Simulation summary

r²SCAN gives the Co4LuY(10-10) surface in P-3m1 a surface energy of 1.44 J/m².
GGA-PBEsol gives BaPdS in P213 an energy of formation of -1.25 eV per atom.
r²SCAN+rVV10 predicts that GeMg4Ni4Sb3 in P-43m has a bulk modulus of 97 GPa.
r²SCAN+rVV10 gives the (111) surface of Pb2S3 in C2/m an ionization potential of 4.31 eV.
r²SCAN gives the GaGePSi(10-14) surface in R3m (remark: may be polar) a surface energy of 1.20 J/m².
r²SCAN predicts that the α-MoO4Zn(001) surface has a surface energy of 0.37 J/m².
r²SCAN+rVV10 predicts that the Nb2Ti(11-20) surface in P-3m1 has a surface energy of 2.39 J/m².
Boltzmann equation in r²SCAN+U gives LaO4V in P21/c (temperature: 600) a mean lattice thermal conductivity in r2SCAN+U at 600 K of 1.44 W/(m K), a lattice thermal conductivity in its worst direction at 600 K by the Boltzmann equation in r2SCAN+U of 1.32 W/(m K), a ratio of the best direction's lattice thermal conductivity to the worst's at 600 K by the Boltzmann equation in r2SCAN+U of 1.23, a mean width of the phonons, as a share of their frequency, at 600 K by the Boltzmann equation in r2SCAN+U of 6.31 % and a share of the lattice thermal conductivity that is tunnelling between modes at 600 K by the Boltzmann equation in r2SCAN+U of 41.28 %.
r²SCAN gives the (0001) surface of Cu5Zn3FeS9 in P31m a surface energy of 0.53 J/m².
r²SCAN predicts that akimotoite (MgO3Si) in R-3 has a density of 3.81 g/cm³, an energy above competing phases of 109 meV/atom and a cohesive energy of 5.94 eV/atom. In the lab, MgO3Si (R-3) shows a density of 3.8 g/cm³ (ilmenite, 298 K).
r²SCAN gives Hf2S4Zn in P-4m2 a ratio of the second-greatest to the greatest of the three principal plasma energies of 1, a share of sunlight that a flat surface absorbs of 63 %, a transmittance of daylight through a film 10 nm thick of 84 %, a plasmonic quality −ε1/ε2 at 633 nm of 0.00, a reflectance at 633 nm of 14 % and a contrast of the reflectance between polarisations at 633 nm of 2 points.
r²SCAN gives Cd3MgSe4 in P-43m a net moment of 0.00 μB per atom.
r²SCAN predicts that BeCrLuO4 in Pnma has a computed band gap of 2.79 eV.
r²SCAN+rVV10 predicts that SnBi3Sb6 in R3m has a bulk modulus of 36 GPa.
HSE gives Ag2Be17S18 in P-4m2 a computed band gap of 1.84 eV.
r²SCAN predicts that B2 BeNi has a volume of 8.7 Å³ per atom.
optB86b-vdW predicts that BiTe2 in P-3m1 has a volume of 33.5 Å³ per atom.
derived from displacements and Berry phases for the dielectric response (r²SCAN+U) predicts that CaCuO2 in P4/mmm has a lowest polar vibration of 170 cm⁻¹.
HSE predicts that BCuSe3Sr in P21 has an electronic permittivity of 5.27, a lowest optical vibration at Γ of 22 cm⁻¹ and a highest vibration at Γ, with the longitudinal shift of 776 cm⁻¹.
r²SCAN gives the N3Sc3Zr(201) surface in Cm a surface energy of 1.79 J/m².
r²SCAN predicts that AgAuI2 in Cc has a volume of 35.5 Å³ per atom.
r²SCAN gives NiO2 in P2/m a net moment of 0.00 μB per atom.
r²SCAN+rVV10 predicts that the GeSSeSn(012) surface in Pmc21 has a surface energy of 0.36 J/m².
r²SCAN predicts that Ba3IrN3 in P63/m has a largest atomic moment of 0.20 μB, a magnetisation of 0.00 T, a size of the spin polarisation at Fermi level of 0.00 % and a lead of parallel spins over the best other order of -9 meV per magnetic atom.
r²SCAN predicts that AlClS in P213 has a density of 2.05 g/cm³, an energy above competing phases of 24 meV/atom and a cohesive energy of 4.08 eV/atom. In experiments on AlClS (orthorhombic), the density is 1.87 g/cm³.
r²SCAN+rVV10 predicts that As2HfS2 in P-3m1 has a volume of 23.6 Å³ per atom.
r²SCAN+U predicts that Mn2Sb2O7 in P3121 (remark: the magnetic order is undecided) has a largest atomic moment of 4.32 μB, a magnetisation of 0.00 T and a lead of parallel spins over the best other order of -7 meV per magnetic atom.
r²SCAN+rVV10 predicts that the patronite S4V(11-1) surface in C2/c has an ionization potential of 5.30 eV.
HSE gives Ag2PdPtS4 in P2/m an energy of formation of -0.31 eV per atom.
Boltzmann equation in r²SCAN+U gives MoO4P in Cmcm (temperature: 300) a mean width of the phonons, as a share of their frequency, at 300 K by the Boltzmann equation in r2SCAN+U of 0.93 % and a share of the lattice thermal conductivity that is tunnelling between modes at 300 K by the Boltzmann equation in r2SCAN+U of 0.72 %.
r²SCAN+U predicts that Cr2O10TiV2 in P21/m has an energy of formation of -2.54 eV per atom.
r²SCANh gives BaBiSe3 in P212121 a volume of 31.4 Å³ per atom. As measured, it has a volume of 30.14 Å³/atom (diffraction).